When a NiB(010)/MnO₂(100) stack is calculated with r2SCAN+rVV10 (remark: this method failed a lab check: work of separation), the separation work is 1.62 J m⁻².

When a NiSi(001)/CdCl₂(0001) stack is calculated with r2SCAN+rVV10, the minimum interfacial distance is 2.27 angstrom and the interface dipole barrier is 0.137 eV.

When Fm-3m TbN(100) on Pnna GeAsSe(001) is calculated with r2SCAN+rVV10, the separation work is 0.600 J m⁻², the minimum interfacial distance is 3.06 angstrom and the interface dipole barrier is -0.396 eV.

When Ni3Ge on Ge(110) is calculated with r2SCAN with HSE06 band edges, the n-type Schottky barrier is 0.613 eV and the p-type Schottky barrier is 0.0392 eV.

When MgBr2 on SbI3 is calculated with HSE06 with r2SCAN's spin-orbit shift, the calculated bandgap of SbI₃ is 2.42 eV and the calculated bandgap of MgBr₂ is 5.90 eV.

When a Sb₂Te₃(0001)/HfS₃(001) stack, fit 2 is calculated with r2SCAN+rVV10, the separation work is 0.295 J m⁻², the minimum interfacial distance is 3.74 angstrom and the interface dipole barrier is -0.0470 eV.

When a SnTe(111)/PbI₂(0001) [4H polytype] junction is calculated with r2SCAN+rVV10 with HSE06 band edges, the valence-band offset (SnTe minus PbI₂) is 2.59 eV and the conduction-band offset (SnTe minus PbI₂) is 0.642 eV.

We ran r2SCAN+rVV10 on a Cu(111)/HfSe₂(0001) stack (remark: this method failed a lab check: work of separation) and found that its separation work is 0.887 J m⁻².

We ran r2SCAN+rVV10 on a CdSnP₂(101)/WSe₂(0001) stack and found that its separation work is 0.376 J m⁻², its minimum interfacial distance is 2.97 angstrom and its interface dipole barrier is 0.275 eV.

We ran r2SCAN+rVV10 on R-3m KSmS2(10-14) on Pnnm In4Te3(010) and found that its separation work is 0.283 J m⁻², its minimum interfacial distance is 2.84 angstrom and its interface dipole barrier is -1.06 eV.

When CdGa2SnAs4 (space group I-42m) is calculated with r2SCAN+rVV10, the adhesion energy per unit area on Zn(0001) calculated with r2SCAN+rVV10 is 0.77 J m⁻² and the adhesion-to-cohesion ratio for contact with zinc (0001) at the r²SCAN-rVV10 level is 0.644.

When monoclinic zirconium dioxide (space group No. 14) is calculated with HSE, the calculated bandgap energy is 5.21 eV. Experiment gives it a band gap of 5.5 eV.

When the PtSeS/WSeTe vdW heterojunction is calculated with r2SCAN+rVV10 (remark: unreliable, as it has next to no gap), the interlayer adhesion energy is 16.6 meV/Å^2, the d_int is 3.58 angstrom and the interfacial dipole step ΔV is 0.297 eV.

When an InI(111)/tetragonal BaTiO₃(110) stack is calculated with r2SCAN+rVV10, the separation work is 0.716 J m⁻², the minimum interfacial distance is 2.31 angstrom and the interface dipole barrier is 1.01 eV.

When an Au(110)/CuGaTe₂(110) stack is calculated with r2SCAN+rVV10 (remark: this method failed a lab check: work of separation), the separation work is 1.21 J m⁻².

When P21/m ZrSe3(001) on Cmc21 Si2N2O(100), fit 2 is calculated with r2SCAN+rVV10, the minimum interfacial distance is 2.31 angstrom.